First-principles data

Task: estimate the r²SCAN result for TiFeO3 [R3c].
Answer: magnetization M 0.0 Bohr magnetons per atom

Task: estimate the rVV10 result for TaCr$_{2}$S$_{6}$ [C2/m].
Answer: magnetization M 0.6 Bohr magnetons per atom

Task: estimate the PBEsol result for Sc$_{4}$NbV$_{3}$Si$_{4}$ [I-42m].
Answer: magnetization M 0.1 Bohr magnetons per atom

Q: What does PBEsol give for antiperovskite Mn$_{3}$PtN (lattice fixed to that of Mn$_{3}$CuN)?
A: The magnetization M is 0.0 Bohr magnetons per atom.

Task: estimate the PBEsol result for AlB2-type CrB$_{2}$ (shear strain of +2.25% between the [1-100] and [11-20] directions).
Answer: magnetization M 0.2 Bohr magnetons per atom

Q: What does PBEsol give for PbMn$_{2}$O$_{6}$ [P-31m] (remark: not the ground state)?
A: The magnetization M is 0.6 Bohr magnetons per atom.

Q: What does MS0 give for Zr$_{3}$MoS$_{4}$Se$_{2}$Te$_{2}$ [P1]?
A: The magnetization M is 0.2 Bohr magnetons per atom.

Task: estimate the HSE12 result for Heusler TiCo$_{2}$Si (remark: doubtful).
Answer: magnetization M 0.5 Bohr magnetons per atom
In the lab, it shows a saturation moment per atom of 0.49 μB (L2_1 Heusler, 5 K, SQUID magnetometry).

Task: estimate the mBEEF result for TaFeNiAl [F-43m].
Answer: magnetization M 0.5 Bohr magnetons per atom

Q: What does mBEEF give for LiPr2O3H [Immm]?
A: The magnetization M is 0.6 Bohr magnetons per atom.

Task: estimate the BLYP result for Fe$_{2}$Mn$_{5}$CoAl$_{4}$ [I4mm].
Answer: magnetization M 1.5 Bohr magnetons per atom

Task: estimate the r²SCAN result for CaMnCr4Se8 [F-43m] (+1% uniaxial strain along [111]).
Answer: magnetization M 1.2 Bohr magnetons per atom

Task: estimate the HSE06 result for L12 VPd$_{3}$ (ε$_{biax}$ = +0.8% in the (111) plane) (remark: not the ground state; doubtful).
Answer: magnetization M 0.5 Bohr magnetons per atom

Q: What does LDA give for Sc3Rh3Fe2CoCd3 [Imm2]?
A: The magnetization M is 0.3 Bohr magnetons per atom.

Q: What does r²SCAN give for Mo$_{8}$FeW [P-1] (remark: not the ground state)?
A: The magnetization M is 0.3 Bohr magnetons per atom.

Task: estimate the optB86b-vdW result for hexagonal close-packed Ni.
Answer: magnetization M 0.6 Bohr magnetons per atom
As measured, Ni (fcc, Fm-3m) has a saturation moment per atom of 0.6 μB.